Computed values

Calculations on Ga4P2AsSb (Amm2) (under uniaxial strain of -1.5% in the [100] direction) with DFT-r2SCAN yield a lattice constant a of 3.952 angstrom, a b lattice parameter of 8.030 angstrom, a length of lattice vector c of 11.44 angstrom, a density of 4.918 g/cm3, an average nearest-neighbor distance ⟨dNN⟩ of 2.415 angstrom and a d_min(Sb–first shell) of 2.546 angstrom.
Calculations on NaAuC2N2 (R-3) (at 7.5 GPa) with DFT-r2SCAN yield a lattice constant a of 5.897 angstrom, a length of lattice vector c of 25.32 angstrom, a density of 5.331 g/cm3, an average nearest-neighbor distance ⟨dNN⟩ of 1.495 angstrom, a d_min(Na–first shell) of 2.324 angstrom and a maximum first-shell bond length around sodium of 2.386 angstrom.
With DFT-PBE, we obtain for In2GaP3 (P3m1) (+2% biaxial strain in the (0001) plane) a lattice constant a of 4.188 angstrom, a length of lattice vector c of 9.980 angstrom, a density of 4.298 g/cm3, an average nearest-neighbor distance ⟨dNN⟩ of 2.499 angstrom, a d_min(Ga–first shell) of 2.384 angstrom and a maximum first-shell bond length around gallium of 2.517 angstrom.
Calculations on Ni4GeSi3 (Pm) with DFT-PBEsol yield a lattice constant a of 5.137 angstrom, a b lattice parameter of 3.394 angstrom, a length of lattice vector c of 5.570 angstrom, a density of 6.696 g/cm3, an average nearest-neighbor distance ⟨dNN⟩ of 2.278 angstrom and a lattice angle β of the conventional cell of 90.06 degrees.
With DFT-PBE, we obtain for RbCdClI2 (P4/mmm) (at 4 GPa) a lattice constant a of 5.768 angstrom, a length of lattice vector c of 5.071 angstrom, a density of 4.794 g/cm3, an average nearest-neighbor distance ⟨dNN⟩ of 2.936 angstrom and an average distance from the Cd site to its 2 nearest neighbors of 2.536 angstrom.
Calculations on Zr6CN5 (C2/m) ((010) plane strained biaxially by +0.5%) with DFT-PBE yield a lattice constant a of 10.37 angstrom, a b lattice parameter of 4.607 angstrom, a length of lattice vector c of 6.562 angstrom, a density of 7.027 g/cm3, an average nearest-neighbor distance ⟨dNN⟩ of 2.301 angstrom and a d_min(C–first shell) of 2.294 angstrom.
With DFT-PBEsol, we obtain for SnGeSi2O8 (Cmm2) (under uniaxial strain of +2.4% in the [100] direction) a lattice constant a of 6.276 angstrom, a b lattice parameter of 6.289 angstrom, a length of lattice vector c of 5.722 angstrom, a density of 5.522 g/cm3, an average nearest-neighbor distance ⟨dNN⟩ of 1.816 angstrom and a d_min(Si–first shell) of 1.775 angstrom.
Calculations on Au2InSn2Sb (P-4m2) with DFT-PBEsol yield a lattice constant a of 4.703 angstrom, a length of lattice vector c of 6.688 angstrom, a density of 9.743 g/cm3 and an average nearest-neighbor distance ⟨dNN⟩ of 2.877 angstrom.
Calculations on a free-standing 2D crystal of TeO2 (tellurium dioxide) with DFT-PBE (remark: doubtful) yield a lattice constant a of 5.424 angstrom, a b lattice parameter of 5.780 angstrom, an average nearest-neighbor distance ⟨dNN⟩ of 1.941 angstrom and a thickness d from the bottommost to the topmost atom of 4.112 angstrom.
Calculations on La2FeSnO6 (Fm-3m) (at 10 GPa) with DFT-PBE yield a lattice constant a of 7.944 angstrom, a density of 7.266 g/cm3, an average nearest-neighbor distance ⟨dNN⟩ of 2.142 angstrom and an average distance from the Fe site to its 6 nearest neighbors of 1.971 angstrom.
With DFT-PBEsol, we obtain for ZnHfO3 (R3c) a lattice constant a of 5.264 angstrom, a length of lattice vector c of 14.27 angstrom, a density of 8.492 g/cm3, an average nearest-neighbor distance ⟨dNN⟩ of 2.003 angstrom, a d_min(Zn–first shell) of 1.994 angstrom and a maximum first-shell bond length around zinc of 1.994 angstrom.
With DFT-PBEsol, we obtain for CsRbPb2I6 (P4/mmm) a lattice constant a of 6.252 angstrom, a length of lattice vector c of 12.50 angstrom, a density of 4.737 g/cm3 and an average nearest-neighbor distance ⟨dNN⟩ of 3.382 angstrom.
With DFT-PBE, we obtain for C15 ZrFe2 a lattice constant a of 7.026 angstrom, a density of 7.772 g/cm3 and an average nearest-neighbor distance ⟨dNN⟩ of 2.627 angstrom. In experiments on ZrFe2 (Fd-3m), a = 7.064 Å (polycrystal, X-ray diffraction at room temperature) and the density is 7.7 g/cm³.
Calculations on Ge3SiO8 (C2/m) (under uniaxial strain of -2.4% in the [001] direction) with DFT-r2SCAN yield a lattice constant a of 8.795 angstrom, a b lattice parameter of 5.677 angstrom, a length of lattice vector c of 4.258 angstrom, a density of 5.842 g/cm3, an average nearest-neighbor distance ⟨dNN⟩ of 1.820 angstrom and a d_min(Ge–first shell) of 1.852 angstrom.
With DFT-PBE, we obtain for IrCoSi2 (P21) (-1.2% uniaxial strain along [001]) a lattice constant a of 4.623 angstrom, a b lattice parameter of 4.651 angstrom, a length of lattice vector c of 4.570 angstrom, a density of 10.39 g/cm3, an average nearest-neighbor distance ⟨dNN⟩ of 2.369 angstrom and a d_min(Si–first shell) of 2.332 angstrom.
Calculations on MgCd3Zn3Se7 (R3m) ((0001) plane strained biaxially by +1.5%) with DFT-PBEsol yield a lattice constant a of 4.204 angstrom, a length of lattice vector c of 70.85 angstrom, a density of 5.101 g/cm3, an average nearest-neighbor distance ⟨dNN⟩ of 2.514 angstrom, a d_min(Cd–first shell) of 2.612 angstrom and a maximum first-shell bond length around cadmium of 2.634 angstrom.
With PBE+D3(BJ), we obtain for romarchite (tin monoxide) ((001) plane strained biaxially by +1.6%) a lattice constant a of 3.899 angstrom, a length of lattice vector c of 4.693 angstrom, a density of 6.271 g/cm3, an average nearest-neighbor distance ⟨dNN⟩ of 2.259 angstrom, a d_min(O–first shell) of 2.259 angstrom and a maximum first-shell bond length around oxygen of 2.259 angstrom. Measurements on unstrained SnO (litharge type (B10), P4/nmm) find a = 3.796 Å. Measurements on unstrained SnO (tetragonal, P4/nmm) find a density of 6.446 g/cm³ (273 K).
With DFT-PBEsol, we obtain for SiO2 (silica) (P1) ((001) plane strained biaxially by -2.4%) a lattice constant a of 4.820 angstrom, a b lattice parameter of 6.942 angstrom, a length of lattice vector c of 7.243 angstrom, a density of 1.984 g/cm3, an average nearest-neighbor distance ⟨dNN⟩ of 1.618 angstrom and a d_min(Si–first shell) of 1.606 angstrom. As measured, unstrained SiO2 (α-tridymite, triclinic (pseudo-orthorhombic), P1) has a density of 2.281 g/cm³.
With DFT-PBEsol, we obtain for Sc2O3 (scandium oxide) (R-3c) (at 4 GPa) a lattice constant a of 5.294 angstrom, a length of lattice vector c of 14.01 angstrom, a density of 4.041 g/cm3, an average nearest-neighbor distance ⟨dNN⟩ of 2.046 angstrom, a d_min(Sc–first shell) of 2.046 angstrom and a maximum first-shell bond length around scandium of 2.173 angstrom. In experiments on Sc2O3 (cubic, Ia-3) at ambient pressure, the density is 3.86 g/cm³ (293 K).
Calculations on Mo3Ru3Co (R3m) ((0001) plane strained biaxially by -1.5%) with DFT-PBEsol yield a lattice constant a of 2.659 angstrom, a length of lattice vector c of 46.45 angstrom, a density of 11.38 g/cm3, an average nearest-neighbor distance ⟨dNN⟩ of 2.642 angstrom, a d_min(Mo–first shell) of 2.618 angstrom and a maximum first-shell bond length around molybdenum of 2.745 angstrom.
With PBE+D3(BJ), we obtain for WMoTe4 (Pm) a lattice constant a of 6.295 angstrom, a b lattice parameter of 3.476 angstrom, a length of lattice vector c of 13.31 angstrom, a density of 9.014 g/cm3, an average nearest-neighbor distance ⟨dNN⟩ of 2.730 angstrom and a lattice angle β of the conventional cell of 90.27 degrees.
With DFT-r2SCAN, we obtain for MgLa2O4 (I4/mmm) a lattice constant a of 3.888 angstrom, a length of lattice vector c of 12.52 angstrom, a density of 6.424 g/cm3 and an average nearest-neighbor distance ⟨dNN⟩ of 2.132 angstrom.
Calculations on Sr2HfMnO6 (P4/mmm) (+2.4% biaxial strain in the (001) plane) with DFT-PBEsol (remark: not the ground state) yield a lattice constant a of 4.084 angstrom, a length of lattice vector c of 7.716 angstrom, a density of 6.512 g/cm3, an average nearest-neighbor distance ⟨dNN⟩ of 2.109 angstrom, a d_min(Hf–first shell) of 2.042 angstrom and a maximum first-shell bond length around hafnium of 2.042 angstrom.
With DFT-PBEsol, we obtain for cubic perovskite strontium titanate (under uniaxial strain of -1.6% in the [111] direction) a lattice constant a of 3.886 angstrom, a density of 5.195 g/cm3, an average nearest-neighbor distance ⟨dNN⟩ of 2.100 angstrom, a d_min(O–first shell) of 1.943 angstrom, a maximum first-shell bond length around oxygen of 1.943 angstrom and a mean transverse normal strain of 0.402 %. As measured, unstrained SrTiO3 (Pm-3m) has a density of 5.12 g/cm³ (293 K). As measured, unstrained SrTiO3 (cubic perovskite, Pm-3m) has a = 3.905 Å (bulk).
With DFT-PBEsol, we obtain for SrTaP2Cl (Ima2) a lattice constant a of 9.753 angstrom, a b lattice parameter of 6.940 angstrom, a length of lattice vector c of 6.724 angstrom, a density of 5.341 g/cm3, an average nearest-neighbor distance ⟨dNN⟩ of 2.500 angstrom and a d_min(Sr–first shell) of 2.929 angstrom.
Calculations on InGaZnO4 (IGZO) (R3m) ((0001) plane strained biaxially by +2.4%) with DFT-PBE yield a lattice constant a of 3.441 angstrom, a length of lattice vector c of 25.55 angstrom, a density of 5.968 g/cm3, an average nearest-neighbor distance ⟨dNN⟩ of 2.017 angstrom, a d_min(In–first shell) of 2.237 angstrom and a maximum first-shell bond length around indium of 2.247 angstrom. As measured, InGaZnO4 (R-3m) has a density of 6.1 g/cm³ (single crystal, epitaxial film, X-ray reflectivity).
With PBE+D3(BJ), we obtain for Sn2SSe3 (P-3m1) (under uniaxial strain of +2% in the [1-100] direction) a lattice constant a of 3.851 angstrom, a length of lattice vector c of 23.59 angstrom, a density of 5.617 g/cm3, an average nearest-neighbor distance ⟨dNN⟩ of 2.686 angstrom, a d_min(Se–first shell) of 2.715 angstrom and a maximum first-shell bond length around selenium of 2.744 angstrom.
With DFT-PBEsol, we obtain for Cd6S5Se (P-4m2) a lattice constant a of 4.151 angstrom, a length of lattice vector c of 17.58 angstrom, a density of 5.010 g/cm3 and an average nearest-neighbor distance ⟨dNN⟩ of 2.533 angstrom.
Calculations on CuAlF4 (Cmmm) (at 1 GPa) with DFT-PBEsol yield a lattice constant a of 6.771 angstrom, a b lattice parameter of 7.360 angstrom, a length of lattice vector c of 2.835 angstrom, a density of 3.914 g/cm3 and an average nearest-neighbor distance ⟨dNN⟩ of 1.867 angstrom.
With DFT-PBE, we obtain for Hg2ZnTe3 (C2) (under uniaxial strain of +0.5% in the [100] direction) a lattice constant a of 7.555 angstrom, a b lattice parameter of 4.898 angstrom, a length of lattice vector c of 10.35 angstrom, a density of 7.387 g/cm3, an average nearest-neighbor distance ⟨dNN⟩ of 2.712 angstrom and a d_min(Te–first shell) of 2.687 angstrom.
Calculations on TaCu (R-3m) (+2.25% biaxial strain in the (0001) plane) with DFT-PBEsol yield a lattice constant a of 2.822 angstrom, a length of lattice vector c of 13.49 angstrom, a density of 13.09 g/cm3, an average nearest-neighbor distance ⟨dNN⟩ of 2.777 angstrom, a d_min(Ta–first shell) of 2.777 angstrom and a maximum first-shell bond length around tantalum of 2.822 angstrom.
With DFT-PBEsol, we obtain for Hg2AsI (R3m) a lattice constant a of 4.501 angstrom, a length of lattice vector c of 22.86 angstrom, a density of 7.490 g/cm3, an average nearest-neighbor distance ⟨dNN⟩ of 2.675 angstrom, a d_min(As–first shell) of 2.531 angstrom and a maximum first-shell bond length around arsenic of 2.601 angstrom.